Computed values

orthorhombic Ag3Sn by PBEsol+SOC => resistivity ρa at T = 300 K 7.5 μΩ-cm, resistivity ρb at T = 300 K 9.3 μΩ-cm, resistivity ρc at T = 300 K 11 μΩ-cm; vs measured: resistivity = 12.5 μΩ cm (Cu3Ti type (oP8))
CsPd2F5 in Imma, orthorhombic by DFT-r2SCAN => highest lattice vibrational frequency 562 cm^-1, highest zone-center longitudinal optical phonon frequency 562 cm^-1, ⟨ωph⟩ 225 cm^-1, Debye temperature from the mean phonon frequency 432 K, maximum phonon gap width Δω_max 42 cm^-1, ZPE 41.9 meV per atom
Y3SbO3 in C2/m, monoclinic, holes by r²SCAN+SOC (remark: The undoped crystal's own electrons and holes change the coefficient by 10 μV/K or more up to 10¹⁸ per cm³ at 600 K and up to 10¹⁹ at 900 K, and the second set's often at heavier doping and lower temperature too. Those values hang on the gap, and on giving electrons and holes the same relaxation time. r2SCAN usually makes a gap too narrow. HSE06 gives these bands a gap of 0.95 eV) => S at carrier concentration 1e+18 cm⁻³ and T = 300 K 532 uV/K, S at carrier concentration 1e+19 cm⁻³ and T = 300 K 335 uV/K, S at carrier concentration 1e+20 cm⁻³ and T = 300 K 151 uV/K, S at carrier concentration 1e+21 cm⁻³ and T = 300 K 34 uV/K
NaNbSeS in P63mc, hexagonal, 600 K by DFT-r2SCAN => κ-weighted median phonon group velocity for transport along the most conductive direction 2.3 km/s, median heat-carrier lifetime in the most thermally conductive direction 5.2 ps
CaBiO3 in R3, rhombohedral, 300 K by DFT-r2SCAN => lattice contribution to the thermal conductivity parallel to a 3.8 W/m·K, κ_lat (b axis) 3.8 W/m·K, phonon thermal conductivity parallel to c 3.4 W/m·K
WO3 in P212121, orthorhombic, 300 K by DFT-r2SCAN => cubic anharmonic force as a percentage of the harmonic force at classical thermal displacements 13, percent 4-phonon contribution to τ⁻¹ of heat-carrying phonons 6, Wigner coherence term as a percentage of total κL 6
BaCu2GeSe4 in P3121, trigonal by r²SCAN+rVV10 and r²SCAN => average energy of the polar longitudinal-optic modes 20 meV
Mn2TeS6 in C2/m, monoclinic, 300 K by r²SCAN+rVV10 => cubic anharmonic force as a percentage of the harmonic force at classical thermal displacements 16, percent 4-phonon contribution to τ⁻¹ of heat-carrying phonons 7, Wigner coherence term as a percentage of total κL 2
Cr5B3 in I4/mcm, tetragonal by DFT-r2SCAN => zero-point lattice expansion ΔV/V 0.65 % of volume, volume V at T = 300 K 9.10 Å^3/atom, crystal density (300 K) 6.67 g/cc, B_static 309 GPa, bulk modulus B at 0 K 302 GPa, bulk modulus B at 300 K 299 GPa; vs measured: volume = 9.91 Å³/atom (diffraction)
CuAu2InO6 in C2/c, electrons by HSE06+SOC => S at carrier concentration 1e+18 cm⁻³ and T = 300 K -637 uV/K, S at carrier concentration 1e+19 cm⁻³ and T = 300 K -439 uV/K, S at carrier concentration 1e+20 cm⁻³ and T = 300 K -247 uV/K, S at carrier concentration 1e+21 cm⁻³ and T = 300 K -79 uV/K
Cu2ZnSiSe2S2 in C2, monoclinic by DFT-r2SCAN (remark: signs depend on the cell's orientation) => NLO coefficient d14 -7.35 pm/V, NLO coefficient d23 -6.15 pm/V, NLO coefficient d16 5.76 pm/V, NLO coefficient d22 1.08 pm/V
Cu2O in Cmcm, orthorhombic by DFT-r2SCAN => clamped-ion dielectric permittivity ε(∞) 7.76, ε_ionic 1.03, index of refraction (n) 2.78, optical anisotropy Δn 0.039, reflectance in the transparent region below the gap 0.222, clamped-ion polarisability 6.48 Å³ per formula unit; vs measured: Cu2O (Pn-3m): electronic permittivity = 6.25; Cu2O (cuprite, Pn-3m): refractive index = 2.849 (298 K, red light)
α-BaAl2Ge2 by r²SCAN+SOC (remark: The undoped crystal's own electrons and holes change the coefficient by 10 μV/K or more up to 10²⁰ per cm³ at 300 K, up to 10²⁰ at 600 K and up to 10²⁰ at 900 K, and the second set's often at heavier doping and lower temperature too. Those values, of which some even have their sign reversed, hang on the overlap, and on giving electrons and holes the same relaxation time. r2SCAN can close a real gap. HSE06 gives these bands no gap) => undoped Seebeck coefficient α at 300 K (scattering rate ∝ DOS) -34 uV/K, undoped Seebeck coefficient α at 600 K (scattering rate ∝ DOS) -52 uV/K, undoped Seebeck coefficient α at 900 K (scattering rate ∝ DOS) -56 uV/K
Mn2TiO6 in P-31m, trigonal by r²SCAN+U => highest lattice vibrational frequency 774 cm^-1, ⟨ωph⟩ 424 cm^-1, Debye temperature from the mean phonon frequency 813 K, maximum phonon gap width Δω_max 14 cm^-1, ZPE 78.8 meV per atom, specific heat at constant volume at 298 K 0.624 J/(g K)
SnV4O12 in C2, monoclinic, electrons by r²SCAN+SOC (remark: The electrons are so heavy that they may hop rather than move in bands, which the calculation assumes) => S at carrier concentration 1e+18 cm⁻³ and T = 600 K -792 uV/K, S at carrier concentration 1e+19 cm⁻³ and T = 600 K -594 uV/K, S at carrier concentration 1e+20 cm⁻³ and T = 600 K -396 uV/K, S at carrier concentration 1e+21 cm⁻³ and T = 600 K -196 uV/K
Sr7CaPt2O12 in R32, rhombohedral by DFT-r2SCAN => mean vibrational wavenumber of the Sr sublattice 146 cm^-1, mean vibrational wavenumber of the Ca sublattice 255 cm^-1, mean vibrational wavenumber of the Pt sublattice 190 cm^-1, mean vibrational wavenumber of the O sublattice 387 cm^-1